DFT results

We ran rigid-ion Morse (force field) on MgSiO3 in Cm (remark: doubtful: it relaxed to a cell whose proportions differ from the given one's by over 8%; without LO-TO splitting) and found that its highest zone-center phonon frequency is 964 cm⁻¹. Experiment gives MgSiO3 (R-3) a highest zone-centre phonon of 802 cm⁻¹ (powder, 293 K, Raman spectroscopy).